AgAl [#166], (10-11) slab, film thickness 10.2 Å | DFT-LDA (remark: doubtful: it includes the strain energy of another functional's geometry) | surface formation energy: 1.11 J/m²
In3PAsSb [#44], (010) slab, film thickness 10.9 Å | DFT (PBEsol) | mean nearest-neighbour distance: 2.619 Å | separation of the film's two opposite outermost atomic planes: 9.602 Å | shortest interatomic contact: 2.518 Å
Rb2CdHgF6 [#225] | DFT (PBE) | cell volume per atom: 19.0 Å^3/atom
CdHgTe2 [Pmn21], (100) surface, 9.2 Å film | PBEsol+D3 | surface formation energy: 0.36 J/m²
HfTi2N3 [#164], (10-10) slab, film thickness 10.6 Å | SevenNet-l3i5 (machine-learned potential) | surface formation energy: 2.28 J/m²
MgY2S4 [I41/amd], Pb substituting for Y, 1 in 8 | DFT (PBEsol) | ΔE_sub: 5.13 eV
cubic ZnS | PBE0@PBE | theoretical VBM–CBM gap: 4.15 eV [experiment: band gap = 3.84 eV (β, zincblende)]
Sb2SeTe2 [#166], two-dimensional structure, 3 layers thick | PBE+D3(BJ) | theoretical minimum direct band gap: 0.377 eV [experiment: bulk Sb2SeTe2 (alloy, R-3m): band gap = 0.38 eV (4.2 K, infrared transmission)]